stannite Cu₂CdSiTe₄ (I4̄2m), Br(Te), 1 in every 16 substituted by DFT (r2SCAN) -> total spin magnetic moment of the cell 1 μB, largest on-site spin moment 0.301 μB
chalcopyrite copper aluminum diselenide (I4̄2d), Ni(Al), 1 in every 10 substituted by DD-RSH-CAM (remark: doubtful: the moment doesn't fit the electron count, so bands are partly filled on this k-mesh) -> calculated maximum bandgap in the neighbourhood of the Fermi energy 2.191 eV, calculated energy gap between occupied and unoccupied states 0.000 eV, total spin magnetic moment of the cell 2.75 μB, largest on-site spin moment 1.781 μB; vs experiment: undoped CuAlSe2 (chalcopyrite, I-42d): band gap = 2.7 eV (direct)
Cs₂MgCl₄ (I4/mmm) by MACE-MPA-0+D3(BJ) (machine-learned potential) -> enthalpy of formation -2.20 eV/atom
Ag₂SnTiS₄(1 1 0) surface (Pmn2₁), 10.5 Å thick film by HISS -> electron affinity χ 3.76 eV
IrAgCu6 (P4/mmm), Mg substituting for Ag, 1 in 4 by DFT (LDA) -> density of states within about 0.4 eV of the Fermi energy 0.548 states/eV per atom
Sr3STeSe (P2/m) by mTASK -> hole conductivity effective mass (directional harmonic mean) 0.579 m0
Cu₃AgCd₂Ge₂Se₄Te₄ (P1) by DFT (PBEsol) -> mixing enthalpy with respect to C2 Ag₂CdGeSe₂Te₂ and C2 Cu₂CdGeSe₂Te₂ 2.243 meV/atom
Sc₄CoNi₃ (P4/mmm) by DFT (r2SCAN) (remark: doubtful) -> enthalpy of formation -0.45 eV/atom
LiMnIrO₆ (P312) by DFT (r2SCAN) (remark: doubtful) -> enthalpy of formation -1.27 eV/atom
CaCuO₂ (P4/mmm), Si(Cu), 1 in every 8 substituted by r2SCAN+SOC -> ΔE_sub -4.60 eV
Zn₂AlNO₂ (Cmc2₁) by r2SCAN+D3(BJ)-ATM -> atomic volume 11.2 Å³ per atom
vacancy-ordered double perovskite cesium tellurium chloride(1 1 1) surface, 12.0 Å thick film by PBE0@PBE -> calculated lowest direct bandgap 4.351 eV
γ-TeO2 (P212121), As substituting for O (next to 1 Te), 1 in 16 by PBEsol+D3(BJ) -> total spin magnetic moment of the cell 1 μB, largest on-site spin moment 0.372 μB
RaAgSF(1 0 0) surface (P4/nmm), 6.4 Å thick film by HISS+SOC -> electron affinity χ 1.89 eV
CrPd₂O₆, neutral Cr(Pd) in a sheet, cell size N_atoms = 27 by HSEsol (remark: doubtful) -> calculated maximum bandgap in the neighbourhood of the Fermi energy 1.550 eV
Ti2In5 (P4/mbm), (100) surface, 9.9 Å film by hybrid DFT (HSE06) -> work function Φ 3.91 eV
MgCu₄In (F4̄3m), Al(In), 1 in every 4 substituted by DFT (PBEsol) -> ΔE_sub -0.08 eV
ZrTa₃Ga₂(1 1 0) surface (Fmm2), 8.9 Å thick film by HISS -> work function Φ 4.04 eV
TiSTe (R3̄m), isolated sheet, layer number N = 1 by optB88-vdW -> calculated band gap Eg 0.00 eV
Hf2Pt3 (I4/mmm), (001) surface, 14.6 Å film by DFT (r2SCAN) -> calculated band gap Eg 0.00 eV
Rh₃PtAl₄ (P4/mmm) by PET-MAD-S 1.6 (machine-learned potential) (remark: doubtful: it relaxed to a cell whose proportions differ from the given one's by over 8%) -> enthalpy of formation -1.12 eV/atom
Sn₃Bi₆Sb₂As (C2/m) by DFT (r2SCAN) -> enthalpy of formation 0.11 eV/atom
L10 NbIr by DFT (r2SCAN) -> a-axis lattice constant 2.861 Å, c-axis length 3.871 Å; vs experiment: a = 2.848, c = 3.859 Å (diffraction)
MgPt₂Ga(112̄0) surface (P6₃/mmc), 10.6 Å thick film by mBEEF (remark: doubtful: it includes the strain energy of another functional's geometry) -> surface formation energy 1.34 J m-2
Y₂Rh₃PdIn₂ (P3m1), neutral Pdᵢ, 32-atom supercell, elemental reference states by DFT (PBEsol) -> ΔEf -0.79 eV
PbFCl-type cerium oxychloride (P4/nmm) by DFT (r2SCAN) -> largest on-site spin moment 0.969 μB
silver aluminum sulfide(1 0 0) surface (Pna2₁), 13.2 Å thick film by DFT (PBEsol) -> electron affinity χ 4.29 eV
V₅Mo₃ (P4/mmm) by DFT (PBEsol) -> density of states within about 0.4 eV of the Fermi energy 1.076 states/eV per atom
V₂Nb₂C₃Si (P3m1), Ti(V) (site 3 of 4), with 25% titanium by DFT (r2SCAN) -> density of states within about 0.4 eV of the Fermi energy 0.460 states/eV per atom
Ca₂CuGa₃Al₄ (P4̄m2), neutral V(Ca), cell size N_atoms = 30 by DFT (r2SCAN) -> average outward relaxation of the first-neighbor shell around the defect -0.011 Å, maximum host-atom displacement 0.175 Å
Rb₂NiAs₂ (Cmcm), neutral V(Rb) (16-fold site), cell size N_atoms = 30 by r2SCAN0 -> calculated energy gap between occupied and unoccupied states 2.115 eV, total spin magnetic moment of the cell 1 μB, largest on-site spin moment 0.727 μB
Co8Fe3Ru3Ni2 (Fmm2) by SOGGA -> density of states within about 0.4 eV of the Fermi energy 1.471 states/eV per atom, spin polarisation in the vicinity of the Fermi level -6.08 %, largest on-site spin moment 2.491 μB